Within revPBE, C15 TaV2 in Fd-3m, no. 227 is found to have a volume of 15.3 Å³ per atom. When TaV2 (Fd-3m) is measured, the volume is 15.29 Å³/atom (diffraction).
Within GGA-PBEsol, Ni2B in I4/mcm is found to have a volume of 8.5 Å³ per atom. When it is measured, the volume is 8.82 Å³/atom (diffraction).
Within vdW-DF-cx, Cs2ZnGe3S8 in P21/c, no. 14 (remark: it relaxed far from the starting structure) is found to have a volume of 26.9 Å³ per atom. When it is measured, the volume is 27.55 Å³/atom (293 K, diffraction).
Within r²SCAN, sodium iodide in Fm-3m, no. 225 is found to have a volume of 33.9 Å³ per atom. When it is measured, the volume is 33.90 Å³/atom (diffraction).